{"formula": "La2SnS5", "sg": "Pbam", "xc": "r²SCAN+rVV10", "formation enthalpy [eV/atom]": -1.8}
{"formula": "ScNb3O6", "sg": "P6322", "xc": "HSE", "formation enthalpy [eV/atom]": -2.8}
{"formula": "Mn3B4", "sg": "Immm", "xc": "r²SCAN, at 300 K with vibrations", "vibrationally corrected r²SCAN volume at room temperature [Å³/atom]": 8.23, "expt.": "volume = 8.24 Å³/atom (diffraction)"}
{"formula": "Ba2ZnP2", "sg": "Ibam", "xc": "r²SCAN", "volume per atom [Å³/atom]": 29}
{"formula": "MgY2La", "sg": "R-3m", "xc": "r²SCAN", "density ρ [g/cm^3]": 4.43, "decomposition energy ΔE_d (compound minus competing phases) [meV per atom]": 102, "E_coh per atom [eV/atom]": 3.43, "N(E_F) [per eV per atom]": 0.90}
{"formula": "CuLi2Sb", "sg": "F-43m", "case": "temperature: 300", "xc": "r²SCAN", "largest eigenvalue of κ_lat (r2SCAN, phonon BTE, T = 300 K) [W m⁻¹ K⁻¹]": 3.90, "κ_L (avg., isotopically pure, 300 K, r2SCAN-BTE) [W m⁻¹ K⁻¹]": 3.94, "four-phonon contribution to the total scattering rate of heat-carrying phonons at room temperature (r2SCAN) [%]": 27, "phonon mean free path at 50% cumulative lattice thermal conductivity at room temperature (BTE, r2SCAN) [nm]": 11.4, "lattice thermal conductivity along the a axis at room temperature from the Boltzmann transport equation with r2SCAN [W m⁻¹ K⁻¹]": 3.90, "lattice thermal conductivity along the b axis at room temperature (BTE, r2SCAN) [W m⁻¹ K⁻¹]": 3.90}
{"formula": "Cs4SiTe4", "sg": "P-43n", "xc": "r²SCAN+rVV10", "formation enthalpy [eV/atom]": -1.0}
{"formula": "MnBeO3", "sg": "R-3c", "xc": "HSE", "computed band gap [eV]": 2.5}
{"formula": "InCdAu", "sg": "R-3m", "xc": "r²SCAN", "intermediate-to-maximum principal plasma frequency ratio": 1, "α_sol (flat surface) [%]": 21, "light transmittance τ_v of a layer of thickness 10 nm under daylight illumination [%]": 26, "localised surface plasmon Q factor (−ε_1/ε_2) for 350 nm light": 2.05, "reflectance at 350 nm [%]": 75, "reflectivity difference ΔR between polarisations at λ = 350 nm [points]": 2}
{"formula": "AlBe2PN4", "sg": "Pc", "xc": "HSE", "computed direct gap E_g^dir [eV]": 6.68, "density ρ [g/cm^3]": 3.27, "decomposition energy ΔE_d (compound minus competing phases) [meV per atom]": -5}
{"formula": "LiNiPO4", "sg": "Imma", "case": "(010) surface", "xc": "r²SCAN+U", "surface energy γ [J/m2]": 1.2}
{"formula": "V3Mo2Tc3", "sg": "Pmmm", "xc": "revTPSS", "density ρ [g/cm^3]": 9.48, "N(E_F) [per eV per atom]": 0.43}
{"formula": "LiH", "sg": "F-43m", "xc": "r²SCAN", "volume per atom [Å³/atom]": 10, "expt.": "LiH (Fm-3m): volume = 8.45 Å³/atom (diffraction)"}
{"formula": "Lu3Pb2Li3Te8", "sg": "R-3m", "xc": "HSE", "computed direct gap E_g^dir [eV]": 1.77}
{"formula": "Ti3Po2O10", "sg": "P-4m2", "xc": "HSE", "formation enthalpy [eV/atom]": -2.1}
{"formula": "FeTi4Sb2", "sg": "I4/mcm", "xc": "r²SCAN", "volume per atom [Å³/atom]": 19}
{"formula": "IrOs", "sg": "Pmma", "xc": "r²SCAN", "density ρ [g/cm^3]": 22.52, "E_coh per atom [eV/atom]": 7.60, "N(E_F) [per eV per atom]": 0.77}
{"formula": "AlMgCa3CO2N", "sg": "R3m", "xc": "HSE", "computed direct gap E_g^dir [eV]": 3.31, "density ρ [g/cm^3]": 3.16, "decomposition energy ΔE_d (compound minus competing phases) [meV per atom]": 99}
{"formula": "IrBaF6", "sg": "R-3", "xc": "r²SCAN", "formation enthalpy [eV/atom]": -2.7}
{"formula": "GaIn8Ag3", "sg": "C2", "xc": "GGA-PBEsol", "bulk modulus B_0 [GPa]": 58}
{"formula": "Li4SiB2", "sg": "P-6m2", "xc": "r²SCAN", "shear modulus [GPa]": 21, "Young's modulus (Y) [GPa]": 51}
{"formula": "ScGe2", "sg": "Cmcm", "case": "(061) face", "xc": "r²SCAN", "remark": "perhaps lowered by a distortion", "surface energy γ [J/m2]": 1.2}
{"formula": "SiC", "sg": "P3m1", "xc": "HSE", "net magnetic moment μ [μB/atom]": 0.0}
{"formula": "Ta3AlO6", "sg": "P6_322", "xc": "r²SCAN", "volume per atom [Å³/atom]": 11}